Calculated properties

Within r2SCAN+U, CaMn23F48 (space group P1, #1) is found to have a ΔE_f of -3.00 eV/atom.

Within r2SCAN+rVV10, Gd2Os (space group I4/mmm) is found to have a volume of 25.6 A^3/atom.

Within r²SCAN, HoZrN2 (space group R-3m) is found to have a calculated density of 9.09 g/cm3, a formation energy with respect to competing phases of -7 meV atom⁻¹ and a DOS at E_F of 0.23 per eV per atom.

Within r2SCAN+rVV10, Pb3Te4 (space group R-3m, #166) is found to have a volume of 34.1 A^3/atom.

Sr2Ag2ZrS5 (space group C2/m, #12) was studied in r²SCAN, where its ΔE_f equals -1.56 eV/atom.

Within r²SCAN, HfNbC (space group Pnma, #62) is found to have a computed E_gap of 0.00 eV.

CaTeO4 (space group Pbcn, #60) was studied in r²SCAN (remark: without LO-TO splitting), where its ω_max(Γ) equals 804 cm⁻¹.

Within PBEsol, Ti2NbBi (space group P4/mmm, #123) is found to have a ⟨γ⟩_Wulff of 1.41 J/m2, an area fraction of the dominant facet family in the Wulff shape of 45 %, a particle flatness (Wulff model) of 1.11, a degree of elongation of the equilibrium particle shape of 1, a degree of sphericity of the equilibrium crystal habit of 0.91 and a formation energy of a 5 nm nanoparticle of 0.038 eV/atom.

Within RPBE, the (110) surface of Ta3Ga2N (space group P4132) is found to have an adsorption energy of atomic hydrogen at the GGA-RPBE level of -1.04 eV, an energy of adsorption of OH (GGA-RPBE) of -1.853 eV and a RPBE adsorption energy of H relative to that of OH of 0.81 eV.

A (001) slab of Li4OI2 (space group I4/mmm, #139) was studied in r2SCAN+D4, where its IP equals 6.26 eV.

Within r²SCAN, GaZr4Se8 (space group R-3m) is found to have a ΔE_f of -1.42 eV/atom.

Within HSE06, BiSb7F40 (space group P-1, #2) is found to have a computed SOC-corrected band gap of 4.52 eV.

In2AlN3 (space group Cmc2_1, #36) was studied in r²SCAN, where its ΔE_f equals -0.60 eV/atom.

Within DD-RSH-CAM, Al17O21N3 (space group P1, #1) is found to have a computed minimum direct energy gap less the fundamental gap with the dielectric-dependent range-separated hybrid DD-RSH-CAM of 0.02 eV.

Fe2O(BO3) warwickite (space group P2_1/c, #14) was studied in r2SCAN+U, where its volume equals 10.0 A^3/atom. When it is measured, the volume is 9.83 Å³/atom (diffraction).

HgInPSe (space group Pmn2_1, #31) was studied in r2SCAN+rVV10, where its calculated density equals 6.56 g/cm3, its formation energy with respect to competing phases equals 22 meV atom⁻¹ and its E_coh equals 2.73 eV/atom.

IrZn7Ge8As12P4 (space group P1, #1) was studied in HSEsol, where its calculated density equals 5.47 g/cm3 and its formation energy with respect to competing phases equals 110 meV atom⁻¹.

A (010) slab of Sc4P3Se (space group Cmmm, #65) was studied in RPBE (remark: on the Sc2PSe side of (010), next to P and Sc), where its RPBE energy of N2 fragments coadsorbed on neighboring sites equals 1.31 eV.

Within r²SCAN, a (001) slab of Ti4CN2 (space group Cmcm, #63) is found to have an E_surf of 2.06 J/m2.

Rb2Ga2Se3 (space group C2/m, #12) was studied in HSE06, where its computed minimum direct energy gap equals 2.01 eV.

Within r²SCAN, CaCu5-type SrCu5 (space group P6/mmm, #191) is found to have a volume of 15.6 A^3/atom. Experiment gives it a volume of 16.21 Å³/atom (diffraction).

Ba2TeF2 (space group I4/mmm, #139) was studied in r2SCAN+rVV10, where its computed E_gap equals 2.68 eV.

Within HSE06, Ca4Bi2O9 (space group P-3c1, #165) is found to have a computed minimum direct energy gap of 3.21 eV.

A neutral tellurium monovacancy (V_Te) in Ag2GaTe3 (space group Cc, #9) was studied in r2SCAN+rVV10, where its total magnetic moment difference (cell with one vacancy minus perfect cell) equals 0.00 Bohr magnetons.